Computed values

r2SCAN+rVV10 predicts that RuO₄ (C2/c, monoclinic) (under an applied pressure of 8 GPa) has an electron band mass of 1.80 m₀.

LDA predicts that Sb2Te3 (R-3m) (at 4.5 GPa) has an atomic volume of 29 Å^3/atom. Experimentally, Sb2Te3 (R-3m) at ambient pressure has a volume of 31.24 Å³/atom (diffraction).